DFT results

compound	symmetry	system	method	remark	result	experimental value
NaCuF2 (sodium copper fluoride)	No. 123	-	PBE	-	mean Fermi velocity ⟨vF⟩ 1.807 10⁵ m/s; Hill shear modulus 12.15 GPa; VRH-averaged elastic modulus E 34.23 GPa; C11 72.48 GPa; C12 55.10 GPa; C13 53.02 GPa	-
hexagonal InGaO3	-	-	PBEsol	-	C33 278.1 GPa; C44 92.45 GPa; ν (Hill average) 0.320; longitudinal wave speed cL in a polycrystal 6.567 km s⁻¹; transverse acoustic velocity vT in polycrystalline form 3.381 km s⁻¹; Debye temperature from elastic wave velocities 498.2 K	-
Pt3Zn3Ge2	Pm	-	PBE	-	electronic density of states near the Fermi level (within about 0.2 eV) 0.316 states/eV per atom	-
CdSiSb2	No. 160	-	MACE-MPA-0 (machine-learned potential)	doubtful: it includes the strain energy of another functional's geometry	formation enthalpy 0.15 eV/atom	-
Si3CO8	No. 5	-	SevenNet-0 (machine-learned potential)	-	minimum optical phonon frequency ω_min at the Γ point (imaginary modes negative) 50.05 cm^-1	-
ordered Hg0.2Zn0.8S	No. 119	-	Stillinger-Weber (force field)	-	mean atomic volume 20.8 Å³ per atom	-
ordered Ga0.2Al0.8Sb	No. 44	biaxial ε∥ = +1.5%, (100) plane	PET-MAD-S 1.6 (machine-learned potential)	-	strain-induced change in total energy 4.168 meV/atom; direction-averaged in-plane stress σip (positive for tension) 1.498 GPa	-
SrHfSb2Te2	P4mm	-	PET-OMAD-S+D3(BJ) (machine-learned potential)	without LO-TO splitting	highest phonon wavenumber at q = 0 (without LO–TO splitting) 164 cm^-1	-
ordered ZnSn0.5Ge0.5O3	No. 12	uniaxial strain ε = +1% along [001]	PBEsol	doubtful	mh* (harmonic average over directions) 1.432 m_0	-
Ba2CrSi3 (barium chromium silicide)	No. 62	-	PBE	-	formation enthalpy -0.24 eV/atom	-
ScSbSe2Te	No. 160	-	PBE+D3(BJ)	-	ρ 5.649 g/cm3; ⟨dNN⟩ 2.760 Å; unit cell dimension a 4.010 Å; c-axis length 28.64 Å; average distance from the Sc site to its 3 nearest neighbors 2.640 Å	-
Ge	No. 221	under 10 GPa pressure	GFN1-xTB (tight binding)	-	mean atomic volume 18.2 Å³ per atom	Ge (Fd-3m) at ambient pressure: volume 22.63 Å³/atom (diffraction)
TiHf2NbO8 (titanium hafnium niobium oxide)	No. 47	-	LDA	-	formation enthalpy -3.52 eV/atom	-
CaZnO2 (calcium zinc oxide)	No. 156	-	r²SCAN	-	calculated energy gap 2.08 eV	-
1T-HfSe2	P-3m1	-	LDA	-	mean atomic volume 23.1 Å³ per atom	-
Cs3Sr	Pm-3m	-	LDA	-	formation enthalpy 0.13 eV/atom	-
ordered Sn0.25Ge0.75	No. 160	-	LDA	-	mean atomic volume 24.6 Å³ per atom	-
Cr3CuN (chromium copper nitride)	No. 221	-	PBEsol	-	ρ 7.398 g/cm3; ⟨dNN⟩ 2.026 Å; unit cell dimension a 3.743 Å; average distance from the Cu site to its 12 nearest neighbors 2.646 Å	-
ordered Ga0.25Al0.75As	No. 8	-	AM05	-	mean atomic volume 23.3 Å³ per atom	-
ordered ZnSe0.25Te0.75	No. 160	-	PBE	-	mean atomic volume 28.3 Å³ per atom	-
ordered W0.25Mo0.75S2	No. 25	biaxial ε∥ = +0.75%, (010) plane	r2SCAN+D3(BJ)	-	mean atomic volume 18.1 Å³ per atom	-
Ca-In compound Ca2In	No. 62	biaxial ε∥ = +1%, (001) plane	PBEsol	-	electronic density of states near the Fermi level (within about 0.4 eV) 0.785 states/eV per atom; strain-induced change in total energy 0.962 meV/atom; direction-averaged in-plane stress σip (positive for tension) 0.588 GPa	-
Ag-Cu-Ni-Al compound Ag3Cu2NiAl2	No. 38	-	PBEsol	-	formation enthalpy -0.10 eV/atom	-
Ge2HfZrO6	P4mm	-	PBE	doubtful: it includes the strain energy of another functional's geometry	formation enthalpy -2.40 eV/atom	-